Simulation summary

With r2SCAN+U+rVV10, we obtain for ZnFeInO4 (Imma) a largest atomic magnetic moment of 4.02 Bohr magnetons, a magnetisation μ$_{0M}$ of 0.00 T and a min(E$_{non}$-FM) − E$_{FM}$ of -11 meV per magnetic atom.

With r²SCAN, we obtain for orthorhombic VCaO$_{3}$ (Pnma, No. 62) (remark: the magnetic order is undecided) a largest atomic magnetic moment of 0.81 Bohr magnetons, a magnetisation μ$_{0M}$ of 0.22 T, an absolute spin polarisation at the Fermi level of 100 % and a min(E$_{non}$-FM) − E$_{FM}$ of 4 meV per magnetic atom.

With r²SCAN, we obtain for MnLiN$_{2}$ (Pna2$_{1}$, No. 33) (remark: the magnetic order is undecided) a largest atomic magnetic moment of 1.55 Bohr magnetons, a magnetisation μ$_{0M}$ of 0.00 T, an absolute spin polarisation at the Fermi level of 0.0 % and a min(E$_{non}$-FM) − E$_{FM}$ of -1 meV per magnetic atom.

With GGA-PBE, we obtain for VCrGa$_{2}$O$_{6}$ (R3, No. 146) a largest atomic magnetic moment of 2.47 Bohr magnetons, a magnetisation μ$_{0M}$ of 0.58 T, an absolute spin polarisation at the Fermi level of 100 % and a min(E$_{non}$-FM) − E$_{FM}$ of 9 meV per magnetic atom.

Calculations on Co$_{4}$SrBa$_{3}$O$_{12}$ (Pmm2, No. 25) with r2SCAN+U (remark: the magnetic order is undecided) yield a largest atomic magnetic moment of 0.97 Bohr magnetons, a magnetisation μ$_{0M}$ of 0.00 T and a min(E$_{non}$-FM) − E$_{FM}$ of 0.0 meV per magnetic atom.

Experimentally, V2FeO4 (spinel, Fd-3m) has a saturation moment per atom of 0.279 μB. Calculations on V$_{2}$FeO$_{4}$ (I4$_{1}$/amd, No. 141) with r²SCAN yield a largest atomic magnetic moment of 3.47 Bohr magnetons, a magnetisation μ$_{0M}$ of 0.00 T and an absolute spin polarisation at the Fermi level of 100 %.

Calculations on MnSb$_{4}$Se$_{7}$ (C2/m, No. 12) with r2SCAN+rVV10 yield a largest atomic magnetic moment of 4.31 Bohr magnetons, a magnetisation μ$_{0M}$ of 0.00 T and a min(E$_{non}$-FM) − E$_{FM}$ of -18 meV per magnetic atom.

Measurements on Mn2Lu2O7 (Fd-3m) find a saturation moment per atom of 0.4727 μB (powder, 5 K, magnetization versus field). With r2SCAN+U, we obtain for pyrochlore Mn$_{2}$Lu$_{2}$O$_{7}$ (remark: the magnetic order is undecided) a largest atomic magnetic moment of 2.69 Bohr magnetons and a magnetisation μ$_{0M}$ of 0.59 T.

Calculations on ZnFe$_{3}$Mn$_{4}$C$_{2}$ (R$\bar{3}$m, No. 166) with r²SCAN yield a largest atomic magnetic moment of 3.90 Bohr magnetons, a magnetisation μ$_{0M}$ of 0.00 T, an absolute spin polarisation at the Fermi level of 0.0 % and a min(E$_{non}$-FM) − E$_{FM}$ of -35 meV per magnetic atom.

With r2SCAN+rVV10, we obtain for FeAgRb$_{2}$Cl$_{6}$ (R$\bar{3}$m, No. 166) a largest atomic magnetic moment of 3.94 Bohr magnetons, a magnetisation μ$_{0M}$ of 0.00 T and a min(E$_{non}$-FM) − E$_{FM}$ of -32 meV per magnetic atom.

With r²SCAN, we obtain for FeCuO$_{3}$ (Imm2, No. 44) a largest atomic magnetic moment of 3.43 Bohr magnetons, a magnetisation μ$_{0M}$ of 0.00 T and an absolute spin polarisation at the Fermi level of 0.0 %.

Calculations on ScTi2Al (I4/mmm) with GGA-PBE yield a largest atomic magnetic moment of 0.22 Bohr magnetons, a magnetisation μ$_{0M}$ of 0.10 T, an absolute spin polarisation at the Fermi level of 6 % and a min(E$_{non}$-FM) − E$_{FM}$ of 2 meV per magnetic atom.

Calculations on copper hydroxide fluoride (Pna2$_{1}$, No. 33) with r²SCAN yield a largest atomic magnetic moment of 0.66 Bohr magnetons, a magnetisation μ$_{0M}$ of 0.00 T and a min(E$_{non}$-FM) − E$_{FM}$ of -18 meV per magnetic atom.

As measured, PtMnSb (F-43m) has an ordered moment of 4.02 μB (for Mn, XMCD sum rules) and a saturation magnetisation of 0.691 T (bulk value, approximate). Calculations on PtMnSb (F$\bar{4}$3m, No. 216) with r²SCAN yield a largest atomic magnetic moment of 4.12 Bohr magnetons, a magnetisation μ$_{0M}$ of 0.81 T, an absolute spin polarisation at the Fermi level of 43 % and a min(E$_{non}$-FM) − E$_{FM}$ of 125 meV per magnetic atom.

Calculations on In$_{2}$PtEu (Cmcm, No. 63) with r²SCAN yield a largest atomic magnetic moment of 6.79 Bohr magnetons, a magnetisation μ$_{0M}$ of 0.88 T, an absolute spin polarisation at the Fermi level of 44 % and a min(E$_{non}$-FM) − E$_{FM}$ of 10 meV per magnetic atom.

With GGA-PBEsol, we obtain for ZrCuBa$_{2}$O$_{5}$ (P4/mmm, No. 123) (remark: the magnetic order is undecided) a largest atomic magnetic moment of 0.54 Bohr magnetons, a magnetisation μ$_{0M}$ of 0.08 T, an absolute spin polarisation at the Fermi level of 16 % and a min(E$_{non}$-FM) − E$_{FM}$ of 0.0 meV per magnetic atom.

With r2SCAN+U, we obtain for CoK$_{2}$Br$_{4}$ (P2$_{1}$/m, No. 11) a largest atomic magnetic moment of 2.60 Bohr magnetons, a magnetisation μ$_{0M}$ of 0.00 T and a min(E$_{non}$-FM) − E$_{FM}$ of -1 meV per magnetic atom.

With r2SCAN+U, we obtain for MnOF2 (I4/mcm) a largest atomic magnetic moment of 2.87 Bohr magnetons, a magnetisation μ$_{0M}$ of 0.68 T, an absolute spin polarisation at the Fermi level of 100 % and a min(E$_{non}$-FM) − E$_{FM}$ of 110.7 meV per magnetic atom.

Calculations on Fe$_{5}$Pb$_{2}$O$_{10}$ (C2/m, No. 12) with r²SCAN (remark: the magnetic order is undecided) yield a largest atomic magnetic moment of 3.82 Bohr magnetons, a magnetisation μ$_{0M}$ of 0.27 T, an absolute spin polarisation at the Fermi level of 0.0 % and a min(E$_{non}$-FM) − E$_{FM}$ of -213 meV per magnetic atom.

With r²SCAN, we obtain for MnKTe$_{2}$ (I$\bar{4}$m2, No. 119) a largest atomic magnetic moment of 4.15 Bohr magnetons, a magnetisation μ$_{0M}$ of 0.35 T, an absolute spin polarisation at the Fermi level of 100 % and a min(E$_{non}$-FM) − E$_{FM}$ of 33 meV per magnetic atom.

Calculations on RbYCo2O5 (P4/mmm) with r2SCAN+U+rVV10 yield a largest atomic magnetic moment of 2.78 Bohr magnetons, a magnetisation μ$_{0M}$ of 0.00 T and a min(E$_{non}$-FM) − E$_{FM}$ of -160.7 meV per magnetic atom.

Experimentally, FeOF (tetragonal, P42/mnm) has an ordered moment of 4.8 μB (for Fe, neutron diffraction). Calculations on iron(III) oxyfluoride (Cm, No. 8) with HSE yield a largest atomic magnetic moment of 3.91 Bohr magnetons, a magnetisation μ$_{0M}$ of 0.00 T and a min(E$_{non}$-FM) − E$_{FM}$ of -224 meV per magnetic atom.

Calculations on Mn$_{2}$WB$_{4}$ (Immm, No. 71) with r²SCAN yield a largest atomic magnetic moment of 2.16 Bohr magnetons, a magnetisation μ$_{0M}$ of 0.82 T, an absolute spin polarisation at the Fermi level of 29 % and a min(E$_{non}$-FM) − E$_{FM}$ of 19 meV per magnetic atom.

As measured, VYbO3 (Pnma) has an ordered moment of 1.37 μB (for V, 1.5 K, neutron powder diffraction). With r2SCAN+U, we obtain for perovskite VYbO$_{3}$ a largest atomic magnetic moment of 1.42 Bohr magnetons, a magnetisation μ$_{0M}$ of 0.21 T and an absolute spin polarisation at the Fermi level of 100 %.

Calculations on NiVF6 (R-3) with r2SCAN+U yield a largest atomic magnetic moment of 1.75 Bohr magnetons, a magnetisation μ$_{0M}$ of 0.00 T and a min(E$_{non}$-FM) − E$_{FM}$ of -8 meV per magnetic atom.

With r2SCAN+rVV10, we obtain for NbRuNa$_{2}$O$_{6}$ (P2$_{1}$/c, No. 14) a largest atomic magnetic moment of 1.34 Bohr magnetons, a magnetisation μ$_{0M}$ of 0.00 T and a min(E$_{non}$-FM) − E$_{FM}$ of -186 meV per magnetic atom.

With r2SCAN+rVV10, we obtain for LiNaN (I4/mmm, No. 139) a largest atomic magnetic moment of 0.27 Bohr magnetons, a magnetisation μ$_{0M}$ of 0.10 T, an absolute spin polarisation at the Fermi level of 23 % and a min(E$_{non}$-FM) − E$_{FM}$ of 6 meV per magnetic atom.

With r2SCAN+rVV10, we obtain for CuNi$_{2}$Co$_{3}$ (P$\bar{3}$m1, No. 164) (remark: the magnetic order is undecided) a largest atomic magnetic moment of 1.97 Bohr magnetons, a magnetisation μ$_{0M}$ of 1.23 T, an absolute spin polarisation at the Fermi level of 66 % and a min(E$_{non}$-FM) − E$_{FM}$ of 1 meV per magnetic atom.

As measured, Fe2SiO4 (olivine, Pnma) has an ordered moment of 4.27 μB (for Fe, 40 K, neutron powder diffraction). With r²SCAN, we obtain for ferrous orthosilicate (Imm2, No. 44) a largest atomic magnetic moment of 3.51 Bohr magnetons, a magnetisation μ$_{0M}$ of 1.36 T, an absolute spin polarisation at the Fermi level of 100 % and a min(E$_{non}$-FM) − E$_{FM}$ of 5.2 meV per magnetic atom.

Calculations on Cr$_{2}$LiSbO$_{6}$ (Pmn2$_{1}$, No. 31) with r²SCAN yield a largest atomic magnetic moment of 2.40 Bohr magnetons, a magnetisation μ$_{0M}$ of 0.00 T and a min(E$_{non}$-FM) − E$_{FM}$ of -21.1 meV per magnetic atom.

Calculations on VFe$_{2}$S$_{4}$ (Pc, No. 7) with r2SCAN+rVV10 yield a largest atomic magnetic moment of 3.43 Bohr magnetons, a magnetisation μ$_{0M}$ of 0.00 T and a min(E$_{non}$-FM) − E$_{FM}$ of -215 meV per magnetic atom.

With r2SCAN+U+rVV10, we obtain for Cr$_{2}$MnO$_{8}$ (P$\bar{3}$, No. 147) (remark: the magnetic order is undecided) a largest atomic magnetic moment of 2.52 Bohr magnetons, a magnetisation μ$_{0M}$ of 0.25 T and a min(E$_{non}$-FM) − E$_{FM}$ of 0.0 meV per magnetic atom.